[SevenNet-l3i5 (machine-learned potential)] Ni3Pd [#59]: θD^el = 342.9 K
[PBE+D3(BJ)] WMoSe4 [#164], (0001) biaxial strain, ε = +4.5%: out-of-plane strain ε⊥ for the (0001) orientation = -1.673 %
[LDA] BaCaHfTiO6 [#82], at a pressure of 2.5 GPa: relative change in volume ΔV/V0 = -1.318 %
[PBEsol] MnRu2Al [#139], (001) biaxial strain, ε = -3%: out-of-plane strain ε⊥ for the (001) orientation = 3.054 %
[PBEsol] Pb2GeS3 [P-3m1], -2.4% biaxial strain in the (0001) plane: lattice parameter a = 3.929 angstrom, lattice parameter c = 10.20 angstrom, D_calc = 7.102 g/cm³, average nearest-neighbour interatomic distance = 2.799 angstrom, min. Ge–1NN distance = 2.693 angstrom, longest center-to-vertex distance in the Ge coordination polyhedron = 2.693 angstrom
[rVV10] PbSc2TiO6 [#155], at a pressure of 9 GPa: computed band-gap energy = 1.28 eV
[LDA] MgZnF4 [#65], (001) biaxial strain, ε = -0.75%: longest center-to-vertex distance in the Mg coordination polyhedron = 1.976 angstrom
[vdW-DF-C09] HfZrNbN3 [#44]: enthalpy of formation = -2.00 eV per atom
[PBE] TaNb3N4 [#25], (001) biaxial strain, ε = -1%: longest center-to-vertex distance in the Nb coordination polyhedron = 2.219 angstrom, out-of-plane strain ε⊥ for the (001) orientation = 0.663 %
[PET-MAD-S 1.6 (machine-learned potential)] β-elemental mercury [#139] (remark: doubtful: it relaxed to a cell whose proportions differ from the given one's by over 8%): B0 = 20 GPa [observed: Hg (solid, R-3m): bulk modulus 38.2 GPa (isothermal)]
[PET-OMat-S+D3(BJ) (machine-learned potential)] WMoS2Te2 [#187], (0001) biaxial strain, ε = +1.5%: average volume per atom = 21.0 A^3/atom
[PBEsol] Mo2CuNiAl8 [#123], (100) biaxial strain, ε = -2.4%: density of states N(E) averaged over approximately EF ± 0.4 eV = 0.207 states/eV per atom, strain energy = 13.51 meV per atom, ⟨σ∥⟩ (tension positive) = -5.275 GPa
[AM05] CrTi3MoN5 [#107], lattice parameters set to CrTi3ZrN5 values: density of states N(E) averaged over approximately EF ± 0.2 eV = 0.470 states/eV per atom, spin polarisation of the electronic states near the Fermi level = -3.90 %, maximum site-projected spin moment = 2.365 μ_B
[LAK] β-titanium: average volume per atom = 18.0 A^3/atom [observed: volume 17.68 Å³/atom (298 K, diffraction)]
[LDA] M'-yttrium tantalate, (100) biaxial strain, ε = -1.5%: average volume per atom = 11.5 A^3/atom [observed: unstrained YTaO4 (P2/c): volume 12.25 Å³/atom (diffraction)]
[PBE+D3(BJ)] BiSb3Se4Te2 [Pm], -3% biaxial strain in the (001) plane (remark: doubtful: the gap is so narrow that the bands may be inverted): average electron effective mass = 0.17 m0
[PBEsol] Ni3Cu3Sn2 [#38]: average volume per atom = 13.1 A^3/atom
[PBE] GeSiO4 [Ima2]: average volume per atom = 21.0 A^3/atom
[PBE] InGaPSb [#160]: enthalpy of formation = -0.22 eV per atom
[PET-OMat-S (machine-learned potential)] LaYO3 [P3m1], at 10 GPa (remark: without LO-TO splitting): highest Γ-point phonon frequency = 508 cm⁻¹
[PBE] MnMoGe2 [#4], (001) biaxial strain, ε = +1%: average volume per atom = 15.1 A^3/atom
[MACE-MPA-0 (machine-learned potential)] CrAl2N3 [#59] (remark: not the ground state): B0 = 173 GPa
[PBE] Sn2CdSe3 [P-3m1], on the lattice of Sn2GeSe3: average nearest-neighbour interatomic distance = 2.942 angstrom, mean bond length between the Cd site and its 6 nearest neighbours = 2.884 angstrom
[PBE+U] InCu2VF7 [#74]: average volume per atom = 14.3 A^3/atom
[PBEsol] CuFeNi6 [#65]: D_calc = 9.256 g/cm³, average nearest-neighbour interatomic distance = 2.451 angstrom, lattice parameter a = 6.971 angstrom, lattice parameter b = 13.95 angstrom, lattice parameter c = 3.479 angstrom, mean bond length between the Cu site and its 12 nearest neighbours = 2.471 angstrom
[HSE06@PBE] Mo2SeTe3 [P3m1], +1.2% biaxial strain in the (0001) plane: computed Eg (direct) = 1.257 eV
[optB86b-vdW] MgPb2S2Se [#44], +1.5% biaxial (100) strain at constant perpendicular cell length: average electron effective mass = 0.24 m0
[PET-MAD-S 1.6+D3(BJ) (machine-learned potential)] Ag2InGaS4 [#82]: B0 = 62 GPa
[PBE] In2Ga2P3As [Pm], on the lattice of In2Al2P3As: computed Eg (direct) = 0.326 eV
[PBE] ZrTiSi2 [Pmn21], +1.6% biaxial strain in the (010) plane: average volume per atom = 16.7 A^3/atom
[PBEsol] HgZn3S3Te [#8] (remark: without LO-TO splitting): highest Γ-point phonon frequency = 297 cm⁻¹
[PET-MAD-S 1.6 (machine-learned potential)] GeScInTe4 [#119]: lowest ω_opt(Γ) (< 0 if imaginary) = -77.45 cm⁻¹